DFT results

r2SCAN run on double perovskite Sr2InReO6 finished: formation energy = -2.4 eV/atom
PBEsol run on Fe4CoAl2 in R-3m finished: volume = 11 Å³/atom
HSE06 run on V2Pd5 in C2/c, (1 1 0) slab, thickness t = 8.7 Å (remark: doubtful) finished: work function = 4.4 eV
HISS run on MgY2ScC in P4/mmm, Cd substituting for Sc, 1 in 6 finished: density of states within about 0.4 eV of the Fermi level = 0.540 states/eV per atom
MACE-MPA-0 (machine-learned potential) run on K8Na4P2BiSb in Imm2 finished: volume = 35 Å³/atom
HSE06 run on Nb4GaGe in P4/mcc, (1 0 1) slab, thickness t = 10.0 Å finished: work function = 3.9 eV
r2SCAN run on Ag2Cr2SiS6 in C2/m, (0 1 0) slab, thickness t = 5.1 Å (remark: not the ground state) finished: work function = 5.0 eV
r2SCAN run on hcp Co in P63/mmc, substitutional Sc dopant, 1 in every 36 substituted finished: substitution energy = 0.5 eV
HSE06 run on CsNiC2N2Cl in I4/mmm, substitutional Cu impurity at the Ni site (next to 4 C), 1 in every 4 substituted finished: largest spin moment on one atom = 1.598 μB
EAM (force field) run on PdFeCu3Ni2 in P1 finished: bulk modulus = 131 GPa
MS-PBEl run on La5YIn6 in Immm, (0 0 1) slab, thickness t = 8.2 Å finished: calculated band gap = 0.0 eV
PET-OMAD-S+D3(BJ) (machine-learned potential) run on HfSn2PtSe8 in Cm finished: volume = 22 Å³/atom
HSE06 run on Cs2AgAuF6 in I4/mmm finished: volume = 20 Å³/atom
r2SCAN+rVV10 run on CoNi2Cu2 in I4mm finished: net magnetic moment = 0.6 μB/atom
rVV10 run on Ge2MgSb7Te14 in Pm, close pair (remark: doubtful) finished: interaction energy of the pair (negative for attraction) = 0.154 eV
HISS run on GeBi2Te4 in R-3m, substitutional Y impurity at the Bi site, x_Y = 25% finished: calculated widest gap near the Fermi level = 1.116 eV, calculated gap between filled and empty levels = 1.116 eV; vs experiment: undoped GeBi2Te4 (R-3m): band gap = 0.23 eV
r2SCAN+SOC run on Au2GaTe3 in Cc (remark: doubtful: it includes the strain energy of another functional's geometry) finished: formation energy = -0.2 eV/atom
HSE06 run on Zr5Cu2Al in C2/m, Ga substituting for Al, 1 in 4 finished: substitution energy = -0.1 eV
PET-MAD-S 1.6 (machine-learned potential) run on Fr3Ag3Sb2 in R-3m finished: bulk modulus = 16 GPa
PBEsol run on ZrSiO4 in I41/amd, Cd substituting for Si, 1 in 6 finished: substitution energy = 11.2 eV
MACE-MPA-0 (machine-learned potential) run on HgZn2Te3 in Cc finished: shear modulus (Hill average) = 17.45 GPa, Young's modulus (Hill average) = 45.79 GPa, Poisson's ratio (Hill average) = 0.312, longitudinal speed of sound in a polycrystal = 3.218 km/s, transverse speed of sound in a polycrystal = 1.682 km/s, elastic Debye temperature = 176.4 K
LDA run on Li2PbGeS3Se in Cm, (010) surface, 18.4 Å film (remark: doubtful: it includes the strain energy of another functional's geometry) finished: surface energy = 0.5 J/m2
r2SCAN run on Pb3CdS4 in Imm2, (1 0 0) slab, thickness t = 6.1 Å finished: calculated band gap = 0.6 eV
r2SCAN run on Zn4Al3 in P63/m, (0001) surface, 11.5 Å film finished: mean distance to the nearest neighbour = 2.727 Å, distance between the film's outermost nuclei = 9.139 Å, shortest distance between two atoms = 2.702 Å
LDA run on CsRbCd2Sb2 in P4mm, substitutional In impurity at the Cd site, 1 in every 8 substituted finished: density of states within about 0.4 eV of the Fermi level = 0.116 states/eV per atom
optB88-vdW run on CoNiGe4 in Fmmm, substitutional Al impurity at the Ge site, 1 in every 16 substituted (remark: doubtful: it includes the strain energy of another functional's geometry) finished: substitution energy = -0.8 eV
PBEsol run on beta-AgAlO2, substitutional Zn impurity at the Al site, 1 in every 8 substituted finished: calculated widest gap near the Fermi level = 0.583 eV, calculated gap between filled and empty levels = 0.000 eV; vs experiment: undoped AgAlO2 (Pna21): band gap = 2.95 eV (powder)
HSE06 run on BaScAuS3 in Cmcm, (1 1 0) slab, thickness t = 7.6 Å finished: calculated band gap = 2.7 eV
r2SCAN run on Ta2Mo2C3 in C2/m, (0 0 1) slab, thickness t = 5.2 Å finished: density of states within about 0.2 eV of the Fermi level = 0.492 states/eV per atom
PBEsol run on MnTiVS4 in Cm, (0 1 0) slab, thickness t = 4.9 Å finished: density of states within about 0.2 eV of the Fermi level = 0.537 states/eV per atom, spin polarisation near the Fermi level = -6.05 %, largest spin moment on one atom = 2.065 μB
r2SCAN+rVV10 run on Sr2Fe2OSe2F2 in I4/mmm, neutral interstitial Fe, supercell size: 36 atoms, reference: pure elements (remark: doubtful: it includes the strain energy of another functional's geometry) finished: formation energy = 2.7 eV
PBEsol run on ScIrGa in Pnma, Pb substituting for Ga, 1 in 8 finished: density of states within about 0.4 eV of the Fermi level = 0.515 states/eV per atom